formula & space group & system & functional & computed electronic band gap [eV] & measured \\
\hline
TiO2-II & Pbcn & - & GGA-PBE & 2.62 & TiO2 (Pbcn): optical gap 3.18 eV (nanostructure, roughly, taken as an indirect gap, at an unstated temperature, by EELS and diffuse reflectance, on a nanocrystalline powder) \\
monoclinic Mg$_{3}$ZnCd$_{2}$Te$_{6}$ & Cm, monoclinic & - & HSE06@PBE & 2.16 & - \\
ordered In$_{0.25}$Ga$_{0.25}$Al$_{0.5}$Sb & No. 8 & - & rSCAN & 0.72 & - \\
rhombohedral TiNbRu$_{4}$Al$_{2}$(10$\bar{1}$0) & R$\bar{3}$m, rhombohedral & 5.0 Å film & GGA-PBE & 0.00 & - \\